Simulation summary

PBEsol run on InGaPSb in Cm, -0.8% uniaxial strain along [001] finished: volume = 26.7 Å³/atom
MACE-MPA-0 (machine-learned potential) run on K2TaNbO6 in Fm-3m finished: volume = 13.2 Å³/atom
PBE run on GeTe in P-6m2, #187 finished: volume = 27.4 Å³/atom; vs observed: GeTe (Fm-3m): volume 26.81 Å³/atom (diffraction)
MS2 run on SnSi7 in P-43m finished: volume = 21.6 Å³/atom
PET-MAD-S 1.6 (machine-learned potential) run on K4ScTaCl12 in R-3m finished: volume = 28.7 Å³/atom
MACE-MPA-0 (machine-learned potential) run on AlGaB₂N₄ in Cm, #8, under biaxial strain of -2% in the (100) plane finished: volume = 8.2 Å³/atom
PBE run on HfWSe5 in I4mm finished: volume = 40.7 Å³/atom
SevenNet-l3i5 (machine-learned potential) run on ZrCdCSe in P3m1, #156 finished: volume = 23.8 Å³/atom
r2SCAN run on BaSrZr2O6 in P4/mmm finished: volume = 14.6 Å³/atom
MACE-MPA-0 (machine-learned potential) run on wurtzite GaSb in P63mc finished: volume = 29.7 Å³/atom
PET-OMat-S+D3(BJ) (machine-learned potential) run on PtHfSe₄ in P2/m, #10 finished: volume = 22.6 Å³/atom
PET-OMat-S+D3(BJ) (machine-learned potential) run on Ge₅SiN₈ in R-3m, #166, under biaxial strain of +1% in the (0001) plane finished: volume = 9.9 Å³/atom